{"compound": "B3 beryllium sulphide", "system": "uniaxial strain ε = -2% along [001]", "method": "GGA-PBE", "mean electron mass [electron masses]": 0.38}
{"compound": "trigonal LiCaAlF6 (lithium calcium aluminum fluoride)", "space_group": "#149", "method": "GGA-PBEsol", "volume [Å³ per atom]": 12, "experimental value": "LiCaAlF6 (P-31c): volume = 11.63 Å³/atom (diffraction)"}